Computed values

Crystal  Symmetry  System  observed  Method  Result
Sn3Hg3Se4Te2  C2/m, no. 12  -  -  PBEsol+D3(BJ)  average DOS within approximately ±0.4 eV of the Fermi level 0.304 states/eV per atom
KBa2BiO5  Immm  -1.5% biaxial strain in the (010) plane, other dimensions held  -  SG4  electron effective mass 0.77 mₑ
tungsten(IV) selenide  P-6m2, no. 187  at 1 GPa  WSe2 (P63/mmc) at ambient pressure: volume = 20.15 Å³/atom (diffraction)  GFN1-xTB (tight binding)  mean atomic volume 19.1 Å³ per atom
Cd5SeTe4  I-4m2  -  -  DFT (PBEsol)  enthalpy of formation -0.41 eV/atom
Co2MnHf3  P-3m1, no. 164  -  -  PET-OMat-S (machine-learned potential)  bulk modulus K 156 GPa
Al4N2AsSb  Pmm2, no. 25  -  -  r2SCAN-L  average DOS within approximately ±0.2 eV of the Fermi level 0.209 states/eV per atom
N2Te3O  Cc  -  -  rev-vdW-DF2  theoretical band gap 0.00 eV
TaHfSe4  P-3m1, no. 164  -  -  RPA@r2SCAN  enthalpy of formation -1.15 eV/atom